## Zr3InN (space group Cmcm)
LDA results
magnetization M: 0.0 μ_B/atom

## GaTeCl (space group Pnnm)
r2SCAN+rVV10 results
theoretical bandgap energy: 2.5 eV

## Y4In2O (space group P21/m), (10-1) surface
r2SCAN+rVV10 results
specific surface energy: 0.9 J/m2

## In3AsSe3 (space group Cm)
HSEsol results
ΔEf: -0.5 eV per atom

## MgAlCrS4 (space group Imma)
r2SCAN+rVV10 results
mean atomic volume: 19 Å³ per atom

## 1T-chromium ditelluride
vdW-DF-cx results
remark: the magnetic order is undecided
maximum local magnetic moment: 2.65 Bohr magnetons
net magnetization: 0.38 T
absolute DOS spin polarization at EF: 48 %
magnetic energy difference ΔE = E_other − EFM (lowest-energy other order): 4 meV per magnetic atom
experiment: saturation moment per atom 0.5667 μB

## RbMo3Se3(21-30) surface (space group P6_3/m)
r2SCAN results
work function φ: 3.6 eV

## tetragonal spinel cadmium manganite, neutral O monovacancy, O-rich
r2SCAN results
defect formation energy: 3.8 eV

## PbY2I2 (space group R-3m)
r2SCAN+rVV10 results
ΔEf: -1.3 eV per atom

## TlYW2O8 (space group C2/c), N-on-O substitution
r2SCAN, against HSE06's band edges results
deepest defect energy level (above the VBM or below the CBM, whichever is closer): 1.27 eV
dopant acceptor ionization energy EA − EV: 1.27 eV

## W2B (space group I4/mcm), (101) surface
r2SCAN results
specific surface energy: 3.5 J/m2

## Sb2Se2S (space group R-3m), W on Sb's site
the study of a defect (r2SCAN+rVV10, against HSE06's band edges) results
formation energy of the defect with the Fermi level at mid-gap, under growth conditions that favour it: 1.77 eV